Computed values

We ran DFT (PBEsol) on tetragonal Nb4TaN5 (I4/mmm, No. 139) and found that its density of states within about 0.2 eV of the Fermi level is 0.493 states/eV per atom.

We ran r2SCAN meta-GGA on monoclinic Ta2W3N5 (Cm, No. 8) ((010) biaxial strain, ε = +1.5%) and found that its calculated band gap is 0.00 eV.

When ScAu2NiO4 (P-3m1) is calculated with DFT (PBE) (remark: not the ground state), the density is 8.979 g/cm³, the mean distance to the nearest neighbour is 2.052 Å, the lattice constant a is 3.136 Å, the lattice constant c is 12.19 Å and the mean distance from the Ni site to its 6 nearest neighbours is 2.030 Å.

We ran DFT (PBEsol) on a two-dimensional structure of Ge3S4Se2 and found that its mean distance to the nearest neighbour is 2.431 Å, its height between the outermost atoms is 2.933 Å, its lattice constant a is 3.459 Å, its lattice constant b is 17.93 Å and its mean distance from the Ge site to its 6 nearest neighbours is 2.453 Å.

When GaAl3O6 (Cm) is calculated with DFT (PBEsol), the hole mass (harmonic mean over directions) is 4.164 m_e.

We ran r2SCAN+D3(BJ) on hexagonal Ge2SiC (P-6m2, No. 187) (under 1.5 GPa) (remark: without LO-TO splitting) and found that its highest zone-center phonon frequency is 513 cm⁻¹.

As measured, SiO2 (P6422) has a volume of 13.23 Å³/atom (diffraction). We ran BKS (force field) on high quartz (silica) and found that its volume is 13.8 Å³ per atom.

We ran DFT (PBEsol) on orthorhombic Y3TaO7 (Cmcm, No. 63) (under 8 GPa) and found that its lattice constant a is 7.230 Å, its lattice constant b is 10.29 Å, its lattice constant c is 7.353 Å, its density is 6.794 g/cm³, its mean distance to the nearest neighbour is 2.066 Å and its shortest distance from O to its first shell of neighbours is 1.957 Å.

We ran DFT (PBEsol) on pyrochlore lanthanum dititanate and found that its lowest optical phonon at the zone centre (negative if imaginary) is -81.33 cm⁻¹.

Measurements on unstrained Cu3AsS4 (Pmn21) find a volume of 18.46 Å³/atom (diffraction). We ran DFT (PBE) on enargite Cu3AsS4 ((001) biaxial strain, ε = +1.6%) and found that its volume is 19.2 Å³ per atom.

As measured, ZnS (P63mc) has a C33 of 140 GPa (single crystal, ultrasonic), a C44 of 28.6 GPa and a Poisson's ratio of 0.31 (single crystal). As measured, ZnS (phase not stated) has a Debye temperature of 315 K. As measured, ZnS (sphalerite, F-43m) has a longitudinal speed of sound of 5.31 km/s and a transverse speed of sound of 2.56 km/s (mean value for mineral). We ran PBEsol+D3(BJ) on wurtzite zinc sulphide and found that its elastic constant C33 is 164.7 GPa, its elastic constant C44 is 26.06 GPa, its Poisson's ratio (Hill average) is 0.353, its longitudinal speed of sound in a polycrystal is 5.490 km/s, its transverse speed of sound in a polycrystal is 2.617 km/s and its elastic Debye temperature is 330.0 K.

When trigonal Ga4TeSeS2 (P3m1, No. 156) is calculated with PBE+D3(BJ), the hole mass (harmonic mean over directions) is 0.260 m_e, the shear modulus (Hill average) is 20.02 GPa, the Young's modulus (Hill average) is 49.48 GPa, the elastic constant C11 is 92.68 GPa and the elastic constant C12 is 24.12 GPa.

We ran DFT (PBEsol) on tetragonal ZrTa2Nb2N5 (I4/mmm, No. 139) (remark: doubtful) and found that its density of states within about 0.2 eV of the Fermi level is 0.409 states/eV per atom.

In the lab, Zr (Im-3m) shows a volume of 23.72 Å³/atom (diffraction). When omega-zirconium (P6/mmm, No. 191) is calculated with CHGNet 0.3.0 (machine-learned potential), the volume is 23.2 Å³ per atom.

We ran DFT-LDA on hexagonal BiNbSe4 (P-6m2, No. 187) and found that its volume is 23.8 Å³ per atom.

We ran MEAM (force field) on tetragonal MnFe2Ni (P4mm, No. 99) and found that its volume is 11.8 Å³ per atom.